Simulation summary

With PBEsol, we obtain for MnZnO2 [P3m1, #156] (-3% biaxial strain in the (0001) plane) a density of electronic states g(E) within roughly 0.2 eV on either side of the Fermi level of 0.090 states/eV per atom, a spin polarization near EF of 76.44 %, a largest atomic spin magnetic moment of 4.310 μ_B, a strain energy of 11.90 meV/atom and a mean in-plane stress σ∥ (positive = tensile) of -5.034 GPa.

With rev-vdW-DF2, we obtain for TaWSSe3 [P3m1] (-3.6% biaxial strain in the (11-20) plane) a density of electronic states g(E) within roughly 0.2 eV on either side of the Fermi level of 0.418 states/eV per atom, a strain energy of 20.43 meV/atom and a mean in-plane stress σ∥ (positive = tensile) of -4.612 GPa.

With LDA, we obtain for Ba2PbSnO6 [P4/mmm, #123] (+0.5% biaxial strain in the (001) plane) (remark: doubtful) a density of electronic states g(E) within roughly 0.2 eV on either side of the Fermi level of 0.079 states/eV per atom.

Calculations on Ba2CoMoO6 [Fm-3m] with r2SCAN yield a density of electronic states g(E) within roughly 0.2 eV on either side of the Fermi level of 0.467 states/eV per atom, a spin polarization near EF of -100 % and a largest atomic spin magnetic moment of 2.713 μ_B. When it is measured, the ordered moment is 2 μB (for Co, 4 K, neutron diffraction).

With r2SCAN, we obtain for iron monoselenide [P63mc, #186] (remark: not the ground state) a density of electronic states g(E) within roughly 0.2 eV on either side of the Fermi level of 0.897 states/eV per atom, a spin polarization near EF of -86.02 % and a largest atomic spin magnetic moment of 3.414 μ_B.

With r2SCAN+rVV10, we obtain for NbWTe4 [P-6m2] a density of electronic states g(E) within roughly 0.2 eV on either side of the Fermi level of 0.503 states/eV per atom.

Calculations on Ru3Ni [Immm, #71] (on the lattice of Ru3Al) with PBE yield a density of electronic states g(E) within roughly 0.2 eV on either side of the Fermi level of 1.243 states/eV per atom and a Fermi velocity averaged over the Fermi surface of 3.029 10⁵ m/s.

With r2SCAN, we obtain for Ni6TlAlN2 [P4/mmm, #123] (+0.75% biaxial strain in the (001) plane) a density of electronic states g(E) within roughly 0.2 eV on either side of the Fermi level of 0.461 states/eV per atom, a strain energy of 1.191 meV/atom and a mean in-plane stress σ∥ (positive = tensile) of 2.278 GPa.

With WC, we obtain for Ge2SbGaTe5 [P3m1, #156] a density of electronic states g(E) within roughly 0.2 eV on either side of the Fermi level of 0.283 states/eV per atom.

With PW91, we obtain for SrBi3 [Pm-3m, #221] (remark: doubtful) a density of electronic states g(E) within roughly 0.2 eV on either side of the Fermi level of 0.493 states/eV per atom and a Fermi velocity averaged over the Fermi surface of 9.037 10⁵ m/s.

Calculations on NiAs-type platinum monobismuthide [P63/mmc, #194] with LAK yield a density of electronic states g(E) within roughly 0.2 eV on either side of the Fermi level of 0.431 states/eV per atom and a Fermi velocity averaged over the Fermi surface of 9.742 10⁵ m/s.

Calculations on AuNiO2 [P63/mmc, #194] (-3% uniaxial strain along [1-100]) with LDA yield a density of electronic states g(E) within roughly 0.2 eV on either side of the Fermi level of 0.621 states/eV per atom, a spin polarization near EF of 33.81 % and a largest atomic spin magnetic moment of 0.338 μ_B.

Calculations on B1 zirconium(III) nitride (+3% biaxial strain in the (001) plane, other dimensions held) with r2SCAN yield a density of electronic states g(E) within roughly 0.2 eV on either side of the Fermi level of 0.347 states/eV per atom, a Fermi velocity averaged over the Fermi surface of 9.767 10⁵ m/s, a strain energy of 40.77 meV/atom and a mean in-plane stress σ∥ (positive = tensile) of 16.63 GPa.

Calculations on WMo6 [Fmmm, #69] (-3% biaxial strain in the (010) plane) with LAK yield a density of electronic states g(E) within roughly 0.2 eV on either side of the Fermi level of 0.509 states/eV per atom, a strain energy of 45.88 meV/atom and a mean in-plane stress σ∥ (positive = tensile) of -15.73 GPa.

Calculations on cubic molybdenum monocarbide [Fm-3m, #225] with PBE yield a density of electronic states g(E) within roughly 0.2 eV on either side of the Fermi level of 0.649 states/eV per atom.

With PBEsol, we obtain for Co3Fe5 [Cmm2, #35] (at 12 GPa) a density of electronic states g(E) within roughly 0.2 eV on either side of the Fermi level of 1.169 states/eV per atom, a spin polarization near EF of -25.45 % and a largest atomic spin magnetic moment of 2.410 μ_B.

Calculations on Heusler Co2FeIn with PBEsol (remark: doubtful) yield a density of electronic states g(E) within roughly 0.2 eV on either side of the Fermi level of 0.341 states/eV per atom and a spin polarization near EF of 23.91 %.

With PBE, we obtain for zinc-blende GaBi [F-43m] (at 1 GPa) a density of electronic states g(E) within roughly 0.2 eV on either side of the Fermi level of 0.114 states/eV per atom.

Calculations on Ta2CoCuSn2 [P3m1, #156] with PBEsol yield a density of electronic states g(E) within roughly 0.2 eV on either side of the Fermi level of 0.738 states/eV per atom.

With r2SCAN, we obtain for CaMgH4 [P4/mmm, #123] a density of electronic states g(E) within roughly 0.2 eV on either side of the Fermi level of 0.039 states/eV per atom, an elastic tensor component C11 of 95.85 GPa, an elastic tensor component C12 of 41.36 GPa, an elastic tensor component C13 of 15.63 GPa, an elastic tensor component C33 of 139.1 GPa and an elastic tensor component C44 of -37.32 GPa.

With PBEsol, we obtain for D022 tantalum trialuminide a density of electronic states g(E) within roughly 0.2 eV on either side of the Fermi level of 0.158 states/eV per atom and a Fermi velocity averaged over the Fermi surface of 3.498 10⁵ m/s.

Calculations on ordered Ta0.5Nb0.5Ru [P4/mmm, #123] with rSCAN yield a density of electronic states g(E) within roughly 0.2 eV on either side of the Fermi level of 0.814 states/eV per atom.

With PBE+rVV10L, we obtain for HfNbGe4 [F222, #22] (-1.5% biaxial strain in the (001) plane) a density of electronic states g(E) within roughly 0.2 eV on either side of the Fermi level of 0.307 states/eV per atom.

With PBE, we obtain for 3R-calcium disilicide [R-3m, #166] (+1.2% biaxial strain in the (0001) plane) a density of electronic states g(E) within roughly 0.2 eV on either side of the Fermi level of 0.237 states/eV per atom, a Fermi velocity averaged over the Fermi surface of 4.085 10⁵ m/s, a strain energy of 3.075 meV/atom and a mean in-plane stress σ∥ (positive = tensile) of 1.779 GPa.